Computed values

| crystal | space group | system | method | result | expt. |
|---|---|---|---|---|---|
| monoclinic Hf<sub>2</sub>ZrVS<sub>8</sub> | P2/m | - | r²SCAN+D3(BJ) | length of lattice vector a 6.170 Å; lattice constant b 3.571 Å; c-axis lattice parameter 11.60 Å | - |
| Ga7P6Sb | R3m | - | r2SCAN meta-GGA | length of lattice vector a 3.921 Å; c-axis lattice parameter 67.41 Å | - |
| tetragonal Y<sub>3</sub>Cu<sub>2</sub>Al | P4/mmm | - | r2SCAN meta-GGA | length of lattice vector a 3.487 Å; c-axis lattice parameter 10.72 Å | - |
| L10 NbIr | - | Mn replacing Ir, 1 of 16 replaced | r2SCAN meta-GGA | length of lattice vector a 2.859 Å; c-axis lattice parameter 3.887 Å; mean distance between the dopant and its 12 nearest neighbours 2.861 Å; volumetric strain based on volume per atom 0.340 % | - |
| monoclinic KTeOF<sub>3</sub> | P2<sub>1</sub> | Sb replacing Te, 1 of 4 replaced | DFT (PBEsol) | length of lattice vector a 6.007 Å; lattice constant b 4.802 Å; c-axis lattice parameter 7.776 Å; mean distance between the dopant and its 4 nearest neighbours 1.981 Å; volumetric strain based on volume per atom 0.302 % | - |
| rhombohedral Zr<sub>2</sub>WTi<sub>2</sub>C<sub>5</sub> | R-3m | B replacing C (next to 6 Ti), 1 of 20 replaced | r2SCAN meta-GGA | length of lattice vector a 3.177 Å; c-axis lattice parameter 38.94 Å; mean distance between the dopant and its 6 nearest neighbours 2.242 Å; volumetric strain based on volume per atom 0.571 % | - |
| V2SiN2S2 | P-6m2 | - | r2SCAN meta-GGA | length of lattice vector a 3.007 Å; c-axis lattice parameter 10.31 Å | - |
| monoclinic Zr<sub>4</sub>GeP<sub>2</sub> | P2<sub>1</sub>/m | - | r2SCAN meta-GGA | length of lattice vector a 3.738 Å; lattice constant b 12.41 Å; c-axis lattice parameter 6.290 Å | - |
| tetragonal NbIr<sub>4</sub>Al<sub>5</sub> | P4/mmm | Ge replacing Al (site 3 of 3), 1 of 20 replaced | r2SCAN meta-GGA | length of lattice vector a 2.956 Å; c-axis lattice parameter 16.14 Å; mean distance between the dopant and its 8 nearest neighbours 2.588 Å; volumetric strain based on volume per atom 0.383 % | - |
| monoclinic RbEuS<sub>2</sub>O<sub>8</sub> | C2/c | - | DFT (PBEsol) | length of lattice vector a 13.55 Å; lattice constant b 5.397 Å; c-axis lattice parameter 9.518 Å | - |
| tetragonal La<sub>2</sub>Zn<sub>5</sub>Al<sub>3</sub> | P-4m2 | - | r2SCAN meta-GGA | length of lattice vector a 4.338 Å; c-axis lattice parameter 10.58 Å | - |
| β-Ti<sub>3</sub>Au | Pm-3n | Nb replacing Au, 1 of 8 replaced | r2SCAN meta-GGA | length of lattice vector a 5.097 Å; mean distance between the dopant and its 12 nearest neighbours 2.848 Å; volumetric strain based on volume per atom 0.756 % | - |
| RbKC2 | Pnma | - | HSE06 hybrid DFT | length of lattice vector a 7.904 Å; lattice constant b 5.756 Å; c-axis lattice parameter 9.020 Å | a = 8.086, b = 5.218, c = 9.584 Å (298 K, laboratory powder X-ray diffraction, on the paper's own axes) |
| alpha-phosphorus(V) nitride | C2/c | As replacing N (site 2 of 3), 1 of 20 replaced | HSE06 hybrid DFT | length of lattice vector a 8.184 Å; lattice constant b 5.880 Å; c-axis lattice parameter 9.282 Å; mean distance between the dopant and its 2 nearest neighbours 2.164 Å; volumetric strain based on volume per atom 1.859 % | - |
| Ti2Au2C | R-3m | - | r2SCAN meta-GGA | length of lattice vector a 3.076 Å; c-axis lattice parameter 26.89 Å; theoretical density 11.34 g/cm3; average nearest-neighbour interatomic distance 2.386 Å; shortest interatomic contact 2.108 Å | - |
| tetragonal VCuGa<sub>2</sub> | P4/mmm | Ag replacing Cu, 1 of 8 replaced | r2SCAN meta-GGA | length of lattice vector a 3.865 Å; c-axis lattice parameter 3.625 Å; mean distance between the dopant and its 12 nearest neighbours 2.727 Å; volumetric strain based on volume per atom 1.550 % | - |
| SrTiSn3 | P63/mmc | - | r2SCAN meta-GGA | length of lattice vector a 6.941 Å; c-axis lattice parameter 6.361 Å; theoretical density 6.153 g/cm3; average nearest-neighbour interatomic distance 2.938 Å; shortest interatomic contact 2.801 Å | - |
| rock salt scandium monosulphide | - | Mg replacing Sc, 1 of 16 replaced | r2SCAN meta-GGA | length of lattice vector a 5.212 Å; mean distance between the dopant and its 6 nearest neighbours 2.566 Å; volumetric strain based on volume per atom 0.161 % | - |
| orthorhombic Ru<sub>3</sub>AuAl<sub>4</sub> | Pmmm | - | r2SCAN meta-GGA | length of lattice vector a 3.088 Å; lattice constant b 4.200 Å; c-axis lattice parameter 8.474 Å | - |
| tetragonal CsPbCl<sub>2</sub>Br | P4/mbm | - | HSE06 hybrid DFT | length of lattice vector a 7.872 Å; c-axis lattice parameter 6.050 Å; theoretical density 4.348 g/cm3; average nearest-neighbour interatomic distance 3.063 Å; shortest interatomic contact 2.876 Å | - |
| tetragonal TaPt<sub>6</sub>Al | P4/mmm | Ge replacing Al, 1 of 4 replaced | r2SCAN meta-GGA | length of lattice vector a 3.945 Å; c-axis lattice parameter 7.858 Å; mean distance between the dopant and its 12 nearest neighbours 2.815 Å; volumetric strain based on volume per atom 0.480 % | - |
| LaCoIr | Imma | Pt substituting for Co, 25% Pt | r2SCAN meta-GGA | length of lattice vector a 5.245 Å; lattice constant b 5.476 Å; c-axis lattice parameter 7.497 Å; mean distance between the dopant and its 6 nearest neighbours 2.712 Å; volumetric strain based on volume per atom 2.944 % | - |
| Sn2GeSi2 | P-1 | Bi substituting for Sn (next to 1 Ge, 2 Si and 1 Sn), 1 in 12 | DFT (PBEsol) | length of lattice vector a 4.194 Å; lattice constant b 5.964 Å; c-axis lattice parameter 11.01 Å; mean distance between the dopant and its 4 nearest neighbours 2.783 Å; volumetric strain based on volume per atom 1.093 % | - |
| GaGeSb | R-3m | - | r2SCAN meta-GGA | length of lattice vector a 4.222 Å; c-axis lattice parameter 31.40 Å; theoretical density 5.428 g/cm3; average nearest-neighbour interatomic distance 2.541 Å; shortest interatomic contact 2.449 Å | - |